{"formula": "Ti(C5Me5)(OMe)3 adsorbed on bare C54-TiSi2(001)", "case": "coverage 0.64 × 10¹⁴ cm⁻², molecular state", "xc": "r²SCAN+rVV10", "remark": "not checked against measurements; partly dissociated, with a bond stretched by over 18%; the thin slab distorts; the surface is metastable, as it has a lower form", "binding energy to the surface (negative if bound) [eV]": -3.34}
{"formula": "Cu(331) surface vacancy (fcc)", "case": "non-reconstructed surface", "xc": "DFT (r2SCAN)", "remark": "this method missed its lab check on pure metals' adatoms", "migration barrier parallel to [-110] [eV]": 0.62, "activation energy for diffusion parallel to [-110] (sum of formation and migration energies) [eV]": 0.92, "diffusion barrier Em perpendicular to [-110] [eV]": 1.29, "diffusion activation energy (formation + migration) across [-110] [eV]": 1.59}
{"formula": "gaseous Ir(O)H2⁺", "case": "triplet, cation of: dihydridooxoiridium", "xc": "ωB97X-D3(BJ)", "Ir–O distance [Å]": 1.691, "centre-to-ligand Ir–H distance [Å]": 1.543, "θ_H-Ir-H [deg]": 84, "smallest H–Ir–O bond angle [deg]": 95, "largest hydrogen–iridium–oxygen bond angle [deg]": 96}
{"formula": "rhodium cluster (n = 2) on a graphene support", "case": "no reaction with the surface", "xc": "DFT (PBEsol)", "remark": "the same calculation in r2SCAN+rVV10 missed its lab check", "energy of the heaped or upright form less the flat-lying form [eV]": 0.85}
{"formula": "gaseous Mo(OH)", "case": "name: hydroxomolybdenum", "xc": "ωB97M-V//ωB97X-D3(BJ)", "Mo 5s character of the orbital vacated on vertical ionization [%]": 63, "Mo 4d character of the orbital vacated on vertical ionization [%]": 28, "ionized-orbital character not attributable to occupied free-atom shells (vertical ionization) [%]": 5, "root-mean-square radius of the orbital emptied on vertical ionisation [Å]": 1.8}
{"formula": "a-SiO2 with an OH site density of 4.1 sites/nm²", "case": "reaction O-H* + Ru(EtCp)2 → O-Ru(EtCp)* + EtCpH (Ru(EtCp)2 = bis(ethylcyclopentadienyl)ruthenium) at a full inhibitor layer of bis(dimethylamino)dimethylsilane (bound by SiMe2(NMe2)2 + H* → SiC4H12N* + C2H7N; 2.1 per nm²), surface cell area 1.45 nm²", "xc": "HSE06-D3(BJ)//r²SCAN+rVV10", "remark": "not checked against measurements; one patch of a glass that a learned potential made; the slab has a lower form", "ETS relative to the separated reactants [eV]": 2.59, "activation barrier from the adsorbed state [eV]": 3.45, "ΔE_rxn (separated reactants → adsorbed products) [eV]": 1.98, "overall energy change of reaction from isolated reactants to isolated products [eV]": 2.35}
{"formula": "Ta on the Si site at the (112)[1-10] symmetric tilt grain boundary in C11b MoSi2", "case": "Γ = 1/0.82 atoms/nm²", "xc": "DFT (r2SCAN)", "remark": "not checked against measurements", "effect of solute on work of separation, per solute atom, Rice-Wang (positive = cohesion-enhancing, negative = embrittling), without solute rearrangement to other surface sites [eV]": 0.66, "change in the Griffith work of interfacial separation due to the solute (solute left at the site where cleavage finds it) [J m-2]": 0.13, "surface segregation energy from a substitutional site in bulk MoSi2, solute left at its as-cleaved site (negative if bound) [eV]": -1.50}
{"formula": "Cl at the Σ11 (332)[1-10] symmetric tilt grain boundary in bcc Mo", "case": "interstitial, 4.3 solute atoms per nm²", "xc": "r²SCAN + Landauer transport", "remark": "this method missed its lab check on pure metals' clean boundaries; may not be converged", "solute-induced increase in specific grain boundary resistance [fΩ m²]": 0.101, "specific resistance (resistance × area) [fΩ m²]": 1.02, "average probability of electron reflection [%]": 55.0, "Landauer conductance per unit cross-sectional area [×10¹⁵ S/m²]": 0.5418}
{"formula": "gas-phase dissociation EtSH⁺ → CH2CH2SH⁺ (rearranged) + H", "case": "parent molecule: ethanethiol", "xc": "ωB97M-V//ωB97X-D3(BJ)", "remark": "not checked against measurements", "dissociation energy (T = 0 K) [eV]": 1.73}
{"formula": "a shorted capacitor of polar (Pca21) Hf0.5Zr0.5O2 (001) between Mo(110) electrodes", "case": "8 cation planes thick, ordered alloy, bcc Mo strained to fit the film, abrupt single-domain model, polarization counted from cubic fluorite, polarized from bottom to top, with one O vacancy between cation planes 2 and 3 from the bottom, on a site that is threefold in the bulk, one per 79 Å², neutral cell, planes counted from the interface that the polarization points away from", "xc": "r²SCAN+rVV10", "remark": "not checked against measurements", "PDOS of cation plane 1 at the Fermi level [per eV per cation]": 0.14, "PDOS of cation plane 2 at the Fermi level [per eV per cation]": 0.012, "PDOS of cation plane 3 at the Fermi level [per eV per cation]": 0.00091, "PDOS of cation plane 4 at the Fermi level [per eV per cation]": 8.3e-05, "PDOS of cation plane 5 at the Fermi level [per eV per cation]": 6.4e-05, "PDOS of cation plane 6 at the Fermi level [per eV per cation]": 0.00070}
{"formula": "zinc-blende GaAs", "sg": "F-43m", "case": "vacancy of Ga, charge -1, spin 1, about C3v symmetry, nucleus: Ga with 4 As at 2.45 to 2.46 Å, 4.86 Å from the atom with the most spin, mean of 3 alike", "xc": "hybrid DFT (HSE06)", "remark": "probably depends on the cell's size; the isotropic part lacks core polarization", "gallium-69 contact hyperfine constant [MHz]": -6.64, "b(⁶⁹Ga) (axial hf term, A∥ = a + 2b) [MHz]": -0.14}
{"formula": "bare W(110)", "case": "reaction MoO2Cl2 → MoO2Cl* + Cl* at a full inhibitor layer of butanethiol (bound by BuSH → C4H9* + S* + ½ H2; 2.7 per nm²), less one molecule per cell,, 1.48 nm² cell, gas at 10 Pa", "xc": "transition-state theory on rev-vdW-DF2//r²SCAN+rVV10", "remark": "not checked against measurements; an upper limit; with estimated vibrations", "log10 of the reaction probability at 400 °C": 0.0}
{"formula": "clean Ge(001)-2×1 whose outermost atomic layer is Sb", "case": "reaction 2 Sb (top layer) → Sb2(g) + a dimer vacancy (desorption of a group V dimer) at the two atoms of one dimer (bare Sb and bare Sb), 2.56 nm² supercell", "xc": "rev-vdW-DF2//r²SCAN+rVV10", "remark": "not checked against measurements; for the first to leave a perfect terrace; no saddle was found", "Ea [eV]": 4.23}
{"formula": "gas-phase dissociative ionization e⁻ + B(CH2Ph)Cl2 → B(CH2Ph)Cl + Cl⁺ + 2 e⁻", "xc": "PBE0-D3(BJ)//ωB97X-D3(BJ)", "remark": "not checked against measurements", "thermodynamic threshold energy at 0 K [eV]": 18.12}
{"formula": "single-layer MoS2", "case": "one impact of a neutral 25 eV Ar atom, incident along the normal, aimed at a point 0.1 Å from the highest Mo atom, on a line that passes 1.77 Å from S at the top and 1.80 Å from S at the top, slab at 0 K", "xc": "r²SCAN molecular dynamics", "remark": "one trajectory, not a mean", "maximum depth reached by the incident Ar (zero at the highest slab atom, positive into the slab) [Å]": -0.16, "projectile–Mo d_min over the whole run [Å]": 1.84, "projectile–S d_min over the whole run [Å]": 2.04, "peak recoil kinetic energy of any single S atom in the slab [eV]": 4.29, "peak recoil kinetic energy of any single Mo atom in the slab [eV]": 3.06}
{"formula": "reaction Al(Me-amd)(CH3)* → Al(CH3)* + Me-amd* on Al-terminated RuAl(100)", "case": "Me-amd: N,N'-dimethylacetamidinate", "xc": "optB88-vdW//rev-vdW-DF2", "remark": "the same calculation in rev-vdW-DF2 missed its lab check", "activation energy from the adsorbed reactant [eV]": 0.72}
{"formula": "free pair of neutral fluorine and iron atoms", "case": "Φ = V/VC, with VC the bare-nucleus Coulomb repulsion, lowest electronic state found", "xc": "scalar-relativistic r²SCAN", "remark": "not checked against measurements", "screening function at r = 0.4 Å": 0.112, "screening function at r = 0.45 Å": 0.0872, "screening function at r = 0.5 Å": 0.0681, "screening function at r = 0.6 Å": 0.0426, "screening function at r = 0.7 Å": 0.0279, "screening function at r = 0.8 Å": 0.0189}
{"formula": "hydroxylated tetragonal SrTiO3(001), SrO-ended, with 3.3 OH that bridge two Sr and 3.3 lattice OH per nm²", "case": "band of the O-H stretch of hydrogen-bonded OH bonded to two Sr and Ti (4 modes per cell), 1.2 nm² surface cell", "xc": "rev-vdW-DF2", "remark": "the real surface's full reconstruction is left out", "average interatomic distance in the bonds that stretch [Å]": 1.024}
{"formula": "δ-Ni2Si", "case": "c > a > b", "xc": "DFT (r2SCAN)", "lattice parameter a [Å]": 4.932, "unit-cell edge length b [Å]": 3.698, "lattice constant c [Å]": 7.009, "experiment": "a = 5.007 Å (powder XRD at room temperature, on the paper's own axes)"}
{"formula": "adsorbate-free Rh(111)", "case": "C atom (in C4H4S; bonded to H, C and S, and to Rh of the surface) of reacted thiophene (rearranged), 1.01 nm⁻² coverage", "xc": "r²SCAN+rVV10", "remark": "other products may be lower", "bond length d(C-H) [Å]": 1.09, "d_C-C [Å]": 1.46, "bond length d(C-S) [Å]": 1.80, "length of the C-Rh bond to the substrate [Å]": 2.06, "z − z(top heavy atom of the adsorbate-free surface) [Å]": 2.1}
{"formula": "Si(111), with one H on each top Si atom", "case": "etch step (*Si)3Si• + SF6(g) → (*Si)3SiF + SF5(g) (the dangling bond taking F from SF6), 1.15 nm² cell", "xc": "RPBE//r²SCAN+rVV10", "remark": "r2SCAN+rVV10 missed its lab check on barriers; semilocal DFT tends to lower or remove radicals' barriers", "activation energy from the adsorbed state [eV]": 0.07, "TS energy relative to isolated reactants [eV]": 0.16, "E(TS) − E(adsorbed products) [eV]": 1.91, "overall reaction barrier, taken as the greatest climb from any state to a later one on the energy profile including desorption [eV]": 0.16}
{"formula": "tetragonal (P42/nmc) ZrO2 with Ga on 6.25% of the cation sites and compensating vacancies on 1.56% of the O sites", "case": "clamped to the polar phase's (001) plane at +1% biaxial strain, in its own lowest orientation, one quasi-random Zr30Ga2O63 cell", "xc": "DFT (r2SCAN)", "remark": "not checked against measurements; the tetragonal cell is distorted, and is tetragonal only on average", "pseudocubic short-axis length [Å]": 5.112, "intermediate pseudocubic lattice parameter [Å]": 5.163, "longest edge of the pseudocubic cell [Å]": 5.333}
{"formula": "phosphorus-doped oxide (PSG) with 1 P per 8 Si (Si32P4O74 cell)", "case": "reaction Si-O + H2O → Si-OH + H-O of one molecule with one Si-O bond, for cleavage of one 1.62 Å bond selected for a low transition-state energy, where the attacked Si has 4 O neighbors and the departing O has 2 Si neighbors, with an Si–O–Si angle of 132°", "xc": "r²SCAN+rVV10", "remark": "this method missed its lab check on reaction energies; the glass is a bond-switching model", "reaction free energy (25 °C, 1 bar of each gas) [eV]": 0.10, "reaction free energy (400 °C, 1 bar of each gas) [eV]": 0.71, "reaction free energy (900 °C, 1 bar of each gas) [eV]": 1.48}
{"formula": "monoclinic ZrO2", "sg": "P21/c", "case": "Cu on Zr's site, charge +1, spin 1, about C1 symmetry, nucleus: O with 1 Cu at 1.80 Å and 2 Zr at 2.10 to 2.23 Å, 2.6 Å from the atom with the most spin", "xc": "PBEsol on HSE06 geometries", "remark": "a lower, rearranged state exists", "isotropic ¹⁷O hyperfine constant A_iso [MHz]": -1.34, "b(¹⁷O) in A∥ = a + 2b [MHz]": -6.71, "oxygen-17 quadrupole coupling constant (QCC) [MHz]": -6.61, "Voronoi spin population of the atom [electrons]": 0.088}
{"formula": "3C-SiC", "case": "Ga(Si), defect charge -1, concentration 1e20 cm⁻³, carrier-phonon scattering not included", "xc": "PBEsol (partly with r²SCAN force constants) + T-matrix and Boltzmann transport", "remark": "the same calculation in r2SCAN missed its lab check on dopants that give free carriers; the defect's scattering is probably a little low; may not be converged in the phonon mesh", "κ_lat(200 K) [W/(m·K)]": 351, "κ_lat(400 K) [W/(m·K)]": 179, "κ_lat(600 K) [W/(m·K)]": 124}
{"formula": "hydrogenated a-SiC containing 42 atom % H (Si40C44H60 supercell)", "case": "reaction Si-H + H2 → Si-H + H2 of one molecule with one Si-H bond, evaluated at one typical 1.48 Å bond, with the attacked Si centre forming one Si–H bond (1.48 Å) and three Si–C bonds (1.84, 1.88, 1.95 Å), and the displaced H linked to 1 Si", "xc": "PBE0-D3(BJ) on r²SCAN+rVV10 geometries", "remark": "not checked against measurements; the glass is a bond-switching model", "encounter complex energy relative to the infinitely separated molecule and glass [eV]": 0.02}
{"formula": "amorphous indium gallium zinc oxide with an atomic ratio of In:Ga:Zn = 2:2:1", "case": "O atom (bonded to 1 In and 2 Zn; 2.79 Å from the defect) at interstitial H (charge -1; as H on metal; nearest metals In at 1.9 Å, In at 2.0 Å, Zn at 2.5 Å, Ga at 2.7 Å and Zn at 3.1 Å)", "xc": "DFT (r2SCAN)", "remark": "such values missed their lab check; a learned potential made the glass; usually not the lowest form at this charge; includes a lasting rearrangement of the glass", "nuclear quadrupole coupling constant C_Q of ¹⁷O [MHz]": 5.44, "quadrupole asymmetry parameter η": 0.46}
{"formula": "short-circuited metal-ferroelectric-metal capacitor of P4mm BaTiO3(001) with SrO-terminated SrRuO3(001) as the metal", "case": "17 cation planes thick, ending in TiO2, cubic perovskite SrRuO3 strained to fit the film, abrupt single-domain model, with Zr in place of all the outermost cations at its top interface", "xc": "spin-polarized r²SCAN+rVV10 on geometries relaxed without spin", "remark": "not checked against measurements", "net energy change on reversing the polarization from down to up [J m-2]": 0.03}
{"formula": "HfZrO4", "sg": "No. 7", "case": "Fe(Hf), polar orthorhombic phase, Hf and Zr in alternate (001) planes, charge 0, spin 3, about C1 symmetry, nucleus: O with 1 Fe at 2.08 Å, 2 Zr at 2.11 to 2.24 Å and 1 Hf at 2.23 Å, 2.08 Å from the atom with the most spin", "xc": "r²SCAN on HSE06 geometries", "remark": "a lower, rearranged state exists", "oxygen-17 quadrupole coupling constant (QCC) [MHz]": -1.42, "Voronoi spin population of the atom [electrons]": 0.116}
{"formula": "an adatom of Cl on free-standing monolayer 1T-SnSe2", "xc": "hybrid DFT (HSE06)", "remark": "one charge is never the lowest in HSE06 (negative U); such values missed their lab check", "(+/0) defect level above the top of the valence band [eV]": 1.09, "(+/0) defect level below the bottom of the conduction band [eV]": 0.44, "vacuum-aligned ε(+1/0) [eV]": -5.49, "(0/-) defect level above the top of the valence band [eV]": 1.02, "(0/-) defect level below the bottom of the conduction band [eV]": 0.50, "vacuum-aligned ε(0/-1) [eV]": -5.56}
{"formula": "2H-MoSe2", "case": "Ta(Mo), best-case growth conditions for incorporation, μ_Ta = -2.42 eV and μ_Mo = -1.85 eV with the elemental standard states as zero", "xc": "r²SCAN+rVV10 with HSE06 band edges", "remark": "not checked against measurements", "defect formation energy of the -1 charge state for EF at the valence band edge [eV]": 0.37, "formation energy with the Fermi level at midgap [eV]": -0.32}
{"formula": "organosilicate glass (SiCOH) with one methyl group to three Si (modelled as Si30C10O55H30)", "case": "one Kr atom, at one cell's lowest site, centred 3.22 Å from the nearest atom of the undisturbed glass, closest contact Kr to H 3.28 Å", "xc": "rev-vdW-DF2 on r²SCAN+rVV10 geometries", "remark": "not checked against measurements; the glass is a bond-switching model", "E(host + dissolved gas) − E(host) − E(free gas) [eV]": -0.32}